Computed values

RbPd2P2 (rubidium palladium phosphide) [#63]
functional: r2SCAN
plasma frequency ωp along a: 3.55 eV
unscreened plasma frequency along b: 4.64 eV
unscreened plasma frequency along c: 0.29 eV
ratio of the second-smallest to the smallest plasma frequency: 11.8

LuAgMg4S6 [Fddd]
functional: r2SCAN
bulk modulus B0: 85 GPa

Mn3NiSb4 (manganese nickel antimonide) [#194]
functional: r2SCAN
magnetization M: 1.3 μ_B/atom

Cs2Hf3O6(O2) [#11]
functional: r2SCAN0
remark: without LO-TO splitting
highest-frequency Γ mode without LO–TO splitting: 995 cm⁻¹

Ba2CdNbO6 [I4/m]
functional: r2SCAN
ΔEf: -2.6 eV per atom

LiPd2Be15 intermetallic [#156], (10-11) surface plane
functional: r2SCAN
surface energy per unit area: 2.2 J m⁻²

Bi3Co2NbO9 (bismuth cobalt niobium oxide) [#14]
functional: harmonic phonons (r2SCAN+U, with PBEsol+U's Born charges)
lowest q = 0 optical phonon wavenumber at the r2SCAN+U level (negative for an unstable mode): -45 cm⁻¹
max. phonon frequency at q = 0 (r2SCAN+U, without NAC): 729 cm⁻¹
min ωph(q) over cell-doubling q (r2SCAN+U, < 0 if imaginary): -28 cm⁻¹
largest imaginary phonon frequency (r2SCAN+U, reported as negative, 0 if none): -45 cm⁻¹
maximum phonon frequency (r2SCAN+U): 729 cm⁻¹

Mn2ZnAl6Sb6Te3 [#146]
functional: r2SCAN+rVV10
energy change from FM to the most stable non-FM ordering: -48 meV per magnetic atom

NaCl-type tin monotelluride
functional: r2SCAN+rVV10
modulus of rigidity (G): 32 GPa
Young's modulus: 78 GPa
experiment: shear modulus = 20.8 GPa (isotropic average of measured elastic constants), Young's modulus = 51.2 GPa (ultrasonic pulse echo)

CuMo2O7 [C2]
functional: r2SCAN
average volume per atom: 14 Å^3/atom

LaMnBiO (lanthanum manganese bismuth oxide) [#129]
functional: HSE06
average volume per atom: 23 Å^3/atom

TiFe8Ru2Si9 (titanium iron ruthenium silicide) [#166]
functional: PBEsol
bulk modulus B0: 262 GPa

BaZnClF3 [#36]
functional: r2SCAN
computed smallest direct gap: 5.48 eV

MgZnNiO3 (magnesium zinc nickel oxide) [#156]
functional: r2SCAN
computed VBM–CBM gap: 2.6 eV

TlGaO2 (thallium gallium oxide) [#46], carriers: electrons
functional: HSE06
minimum eigenvalue of the electron effective mass tensor at the HSE06 level: 0.40 m₀
largest principal electron effective mass (HSE06): 0.58 m₀
n-type DOS effective mass md* at the HSE06 level: 0.80 m₀
assured electron density-of-states effective mass (HSE06): 0.80 m₀
electron Fermi-surface complexity factor calculated with the HSE06 hybrid functional: 2.1
assured Nv*K* for electrons (HSE06): 2.1

TaSi2P4 [#160]
functional: optB86b-vdW
mass density: 4.47 g/cc
energy above the convex hull of competing phases: 82 meV per atom
D(EF): 0.32 per eV per atom